Simulation summary

| Crystal | Symmetry | System | Theory | Result | experiment |
|---|---|---|---|---|---|
| VTi₃Hf₂N₆ | No. 8 | uniaxially strained by +0.5% along [001] | PBEsol | lattice constant a 13.29 Å; lattice constant b 3.042 Å; lattice constant c 6.107 Å; density 8.789 g/cm³; mean distance to the nearest neighbour 2.085 Å; shortest distance from Hf to its first shell of neighbours 2.095 Å | - |
| HfSnO₃ | No. 148 | ε_biax = +3% in the (0001) plane | r2SCAN+rVV10 | lattice constant a 5.526 Å; density 6.632 g/cm³; mean distance to the nearest neighbour 2.111 Å; shortest distance from Sn to its first shell of neighbours 2.189 Å; longest distance from Sn to its first shell of neighbours 2.189 Å; strain normal to the (0001) plane -3.344 % | - |
| TiIrBr6 | C2 | - | PBE+D3(BJ) | lattice constant a 6.382 Å; lattice constant b 10.74 Å; lattice constant c 6.506 Å; density 5.654 g/cm³; mean distance to the nearest neighbour 2.514 Å | - |
| NiPt₅Co₂Si₈ | No. 8 | - | PBEsol | lattice constant a 11.74 Å; lattice constant b 6.921 Å; lattice constant c 5.351 Å; density 10.52 g/cm³; mean distance to the nearest neighbour 2.319 Å; β of the conventional cell 90.01 ° | - |
| SnAgLi₂ | No. 216 | - | PBE | lattice constant a 6.591 Å; density 5.579 g/cm³; mean distance to the nearest neighbour 2.854 Å | a = 6.552 Å (Li2EX series) |
| NbHfSr₂O₆ | No. 123 | - | r²SCAN | lattice constant a 4.076 Å; lattice constant c 8.169 Å; density 6.640 g/cm³; mean distance to the nearest neighbour 2.198 Å; shortest distance from O to its first shell of neighbours 2.016 Å; longest distance from O to its first shell of neighbours 2.068 Å | - |
| ordered Sn₀.₅Ge₀.₅ | No. 119 | uniaxially strained by +2% along [110] | PBEsol | lattice constant a 5.503 Å; lattice constant c 3.012 Å; density 6.970 g/cm³; mean distance to the nearest neighbour 2.853 Å; shortest distance from Ge to its first shell of neighbours 2.853 Å; longest distance from Ge to its first shell of neighbours 3.012 Å | - |
| ZnAuMn₂ | No. 123 | uniaxially strained by +1% along [110] | PBEsol | lattice constant a 3.192 Å; lattice constant c 5.637 Å; density 10.76 g/cm³; mean distance to the nearest neighbour 2.634 Å; shortest distance from Mn to its first shell of neighbours 2.612 Å; longest distance from Mn to its first shell of neighbours 3.192 Å | - |
| HfAl₂SrO₆ | No. 155 | at a pressure of 12 GPa | PBEsol | lattice constant a 5.173 Å; lattice constant c 12.43 Å; density 7.198 g/cm³; mean distance to the nearest neighbour 1.921 Å; mean distance from the Hf site to its 3 nearest neighbours 2.042 Å | - |
| NaCl-type NaI | - | at a pressure of 1.5 GPa | r²SCAN | lattice constant a 6.292 Å; density 3.997 g/cm³; mean distance to the nearest neighbour 3.146 Å; shortest distance from I to its first shell of neighbours 3.146 Å; longest distance from I to its first shell of neighbours 3.146 Å; change in volume -6.999 % | NaI (Fm-3m) at ambient pressure: density 3.7 g/cm³ (single crystal, Tl-activated); NaI (rock-salt (B1), Fm-3m) at ambient pressure: a = 6.46 Å (298 K) |
| LaMn2Si2 | I4/mmm | -3% biaxial strain in the (001) plane | PBEsol | lattice constant a 3.847 Å; lattice constant c 10.87 Å; density 6.293 g/cm³; mean distance to the nearest neighbour 2.478 Å; shortest distance from La to its first shell of neighbours 3.059 Å; longest distance from La to its first shell of neighbours 3.330 Å | unstrained LaMn2Si2 (I4/mmm): a = 4.116, c = 10.615 Å (295 K, powder X-ray diffraction) |
| TaZrC₂ | No. 166 | - | PBE | lattice constant a 3.233 Å; lattice constant c 15.92 Å; density 10.23 g/cm³; mean distance to the nearest neighbour 2.271 Å; shortest distance from Zr to its first shell of neighbours 2.331 Å; longest distance from Zr to its first shell of neighbours 2.331 Å | - |
| YLaO₃ | No. 156 | uniaxially strained by +1.2% along [11̄00] | PBE | lattice constant a 3.837 Å; lattice constant c 6.046 Å; density 6.010 g/cm³; mean distance to the nearest neighbour 2.330 Å; shortest distance from La to its first shell of neighbours 2.348 Å; longest distance from La to its first shell of neighbours 2.637 Å | - |
| Co₃RuSi₄ | No. 146 | ε_biax = -2% in the (0001) plane | PBEsol | lattice constant a 6.192 Å; lattice constant c 7.928 Å; density 7.384 g/cm³; mean distance to the nearest neighbour 2.293 Å; shortest distance from Ru to its first shell of neighbours 2.341 Å; longest distance from Ru to its first shell of neighbours 2.758 Å | - |
| InB₃P₄ | No. 215 | - | PBE | lattice constant a 4.930 Å; density 3.757 g/cm³; mean distance to the nearest neighbour 2.107 Å; shortest distance from In to its first shell of neighbours 2.362 Å; longest distance from In to its first shell of neighbours 2.362 Å | - |
| Y2Ni3PCl | R3m | - | PBE | lattice constant a 5.329 Å; lattice constant c 15.04 Å; density 5.660 g/cm³; mean distance to the nearest neighbour 2.392 Å; shortest distance from Y to its first shell of neighbours 2.712 Å; longest distance from Y to its first shell of neighbours 3.183 Å | - |
| Mo₂Hf₂CN₃ | No. 187 | uniaxially strained by +1.5% along [112̄0] | PBEsol | lattice constant a 2.978 Å; lattice constant c 11.32 Å; density 11.42 g/cm³; mean distance to the nearest neighbour 2.223 Å; shortest distance from Hf to its first shell of neighbours 2.239 Å; longest distance from Hf to its first shell of neighbours 2.255 Å | - |
| SnCdO₂ | No. 99 | - | PBE+D3(BJ) | lattice constant a 3.968 Å; lattice constant c 4.326 Å; density 6.415 g/cm³; mean distance to the nearest neighbour 2.221 Å | - |
| CdSiSeTe₂ | No. 160 | ε_biax = -3.6% in the (0001) plane | rVV10 | lattice constant a 3.758 Å; lattice constant c 31.89 Å; density 6.064 g/cm³; mean distance to the nearest neighbour 2.788 Å; shortest distance from Se to its first shell of neighbours 2.703 Å; longest distance from Se to its first shell of neighbours 2.910 Å | - |
| TaLaBa₂O₆ | No. 148 | uniaxially strained by -2.25% along [0001] | PBE | lattice constant a 6.238 Å; lattice constant c 14.61 Å; density 6.988 g/cm³; mean distance to the nearest neighbour 2.203 Å; shortest distance from O to its first shell of neighbours 2.018 Å; longest distance from O to its first shell of neighbours 2.018 Å | - |
| Ga₂Cu₆Gd₃ | No. 229 | - | PBE+U | lattice constant a 9.218 Å | - |
| Ge₅Sn | No. 10 | - | PBEsol | lattice constant a 7.153 Å; lattice constant b 4.123 Å; lattice constant c 10.09 Å; density 5.379 g/cm³; mean distance to the nearest neighbour 2.495 Å; β of the conventional cell 90.03 ° | - |
| AlGaIn₆N₈ | No. 6 | at a pressure of 12 GPa | PBE | lattice constant a 5.861 Å; lattice constant b 3.384 Å; lattice constant c 11.09 Å; density 6.777 g/cm³; mean distance to the nearest neighbour 2.029 Å; shortest distance from Ga to its first shell of neighbours 1.902 Å | - |
| ReMo₃S₈ | No. 187 | - | PBE+D3(BJ) | lattice constant a 3.146 Å; lattice constant c 23.97 Å; density 5.905 g/cm³; mean distance to the nearest neighbour 2.398 Å | - |